crystal, space group, system, method, remark, result, expt.
In2Ga3BP6, "Pmm2, #25", at the lattice parameters of In2Ga3BAs6, DFT-HSE06, -, calculated minimum direct band gap 1.122 eV, -
Ta2PdAu3, "P4mm, #99", -, optB88-vdW, -, calculated energy gap 0.00 eV, -
Mg3BN3, "P63/mmc, #194", -, SCAN0, -, calculated energy gap 3.49 eV, -
RbAgS, P-6m2, -, B3PW91, -, calculated minimum direct band gap 1.670 eV, -
TiSi3C4, Amm2, -1% biaxial strain in the (001) plane, DFT-PBEsol, without LO-TO splitting, highest Γ-point phonon frequency 816 cm⁻¹, -
Ru3Si, "P4/mmm, #123", -, DFT (LDA), -, mean atomic volume 12.6 Å^3/atom, -
BiTe2, "C2/m, #12", -, DFT-PBEsol, -, mean atomic volume 32.2 Å^3/atom, -
InNbO4, "Pnc2, #30", "ε_biax = +2.4% in the (001) plane, all other strains zero", r2SCAN+D3(BJ), without LO-TO splitting, highest Γ-point phonon frequency 808 cm⁻¹, "unstrained InNbO4 (P2/c): highest zone-centre phonon 817 cm⁻¹ (powder, Raman spectroscopy)"
Cu2NiO2, "R-3m, #166", -, HISS, doubtful: it relaxed to a cell whose proportions differ from the given one's by over 8%, mean atomic volume 9.9 Å^3/atom, -
LiLa2AuO2Se2, "P-4m2, #115", -, MACE-MPA-0 (machine-learned potential), -, mean atomic volume 19.4 Å^3/atom, -
Zr4NiGe, "I422, #97", -, DFT-r2SCAN, -, "ρ_ab (phonon-limited, 300 K) 120.0 uOhm cm; phonon-induced electrical resistivity in the c direction at 300 K 74.23 uOhm cm; λ_ep 0.722; electron mean free path at 300 K 1.793 nm", -
In2Au3Sb5, "R3m, #160", -, PET-OMAD-S (machine-learned potential), -, elastic tensor component C44 2.51 GPa; Hill-averaged Poisson ratio 0.450; longitudinal sound speed in the polycrystalline material 2.822 km/s; transverse sound velocity v_t of the polycrystalline aggregate 0.851 km/s; Debye temperature from elastic constants 92.23 K, -